crystal; space group; case; experimental value; functional; remark; result
HfZrTaSe6; Cm; -; -; r2SCAN+D3(BJ); -; calculated band-gap energy 0.00 eV
NaF5; I4_1/amd; at 20 GPa; -; DFT (PBEsol); -; cell volume per atom 9.8 Å³/atom
Nb4Sn4BiSb3; I4mm; -; -; DFT (PBEsol); -; cell volume per atom 21.6 Å³/atom
AlBN2; P3m1; +0.75% biaxial strain in the (0001) plane; -; DFT (PBEsol); -; "length of lattice vector a 2.872 Å; c-axis length 4.653 Å; density ρ 3.287 g/cc; average distance from each atom to its closest neighbor 1.645 Å; shortest B–neighbor distance in the first coordination shell 1.518 Å; distance from B to its farthest first-shell neighbor 1.518 Å"
BaAl2O4; P6_322; +2.4% uniaxial strain along [0001], other dimensions held; BaAl2O4 (P63): optical gap 6.5 eV (roughly, at 10 K, by ultraviolet excitation spectroscopy, on a powder); hybrid DFT (HSE06); -; calculated band-gap energy 5.58 eV
NiGa2S4; C2/m; -1.5% biaxial strain in the (001) plane; unstrained NiGa2S4 (trigonal layered, P-3m1): optical gap 1.5 eV (single crystal, reflectance with Kramers-Kronig analysis); PBEsol+DMFT; -; calculated band-gap energy 0.00 eV
ZrIr2Co; P4/mmm; -3.6% biaxial strain in the (100) plane; -; DFT-LDA; doubtful: the average over energy may be far from the value at the Fermi level itself, and can even change the other way; D(E) averaged from about 0.2 eV below to about 0.2 eV above E_F 0.903 states/eV per atom
Ta2V3W; R-3m; -; -; r2SCAN+D3(BJ)-ATM; -; cell volume per atom 15.4 Å³/atom
Mn7Fe2O6; C2/m; -; -; DFT (r2SCAN); -; "D(E) averaged from about 0.4 eV below to about 0.4 eV above E_F 0.331 states/eV per atom; spin polarization near the Fermi level -19.39 %; max. atomic spin moment m_s 3.789 Bohr magnetons"
Co2BiAsS2; P2_1; -; -; DFT (PBEsol); -; lowest q = 0 optical phonon frequency ν_opt (minus sign if imaginary) 96.22 cm-1
NaYCl2Br2; R3m; -; -; DFT (PBEsol); -; E_form -1.96 eV/atom
CaScCu2Ge2; P-3m1; -; -; DFT (r2SCAN); -; E_form -0.62 eV/atom
Ta4Se3S5; R3m; -; -; HSE06+D3(BJ); doubtful: it includes the strain energy of another functional's geometry; energy difference ΔE with respect to the Cm arrangement having 58% dissimilar-atom pairs 1.941 meV atom⁻¹
Mg2HgZnSeTe3; Amm2; -; -; PET-OMat-S (machine-learned potential); -; "arithmetic mean of the Voigt and Reuss shear moduli 14.82 GPa; VRH Young's modulus 39.32 GPa; highest Γ-point phonon frequency of the simulation cell 278.9 cm-1; energy relative to the ordered Pmm2 structure -20.48 meV atom⁻¹; Poisson's ratio (Voigt–Reuss–Hill average) 0.326; aggregate compressional wave velocity V_P 3.373 km s⁻¹"
wurtzite ZnTe; -; -; ZnTe (F-43m): highest zone-centre phonon 176.8 cm⁻¹ (inelastic neutron scattering at room temperature); DFT-LDA; without LO-TO splitting; highest-frequency Γ mode without LO–TO splitting 195 cm-1
α′-Ag3In; -; -1.2% uniaxial strain along [110]; -; hybrid DFT (HSE06); -; calculated band-gap energy 0.00 eV
GaBN2; P-4m2; -; -; DFT (r2SCAN); -; hole conductivity effective mass (directional harmonic mean) 0.535 mₑ
Sn2Ge2SSe3; I4/mmm; at 1 GPa; -; DFT (r2SCAN); -; cell volume per atom 23.7 Å³/atom
Cs2LiNF6; Fm-3m; -; -; r2SCANh; -; cell volume per atom 14.9 Å³/atom
Pd2In; Pnma; -; -; DFT (PBEsol); -; D(E) averaged from about 0.4 eV below to about 0.4 eV above E_F 0.402 states/eV per atom
BaLuP2O8; P-3m1; -1% biaxial strain in the (0001) plane; -; DFT (PBEsol); -; cell volume per atom 15.3 Å³/atom
Pd3S; Cmcm; -; -; v2-sregTM; -; calculated band-gap energy 0.00 eV
Na2CuAsO4; P1; -; -; B1WC; -; calculated band-gap energy 1.94 eV
rock-salt CdTe; Fm-3m; +1.6% uniaxial strain along [001]; -; WC; -; "D(E) averaged from about 0.2 eV below to about 0.2 eV above E_F 0.492 states/eV per atom; mean Fermi velocity ⟨v_F⟩ 5.559 10⁵ m/s"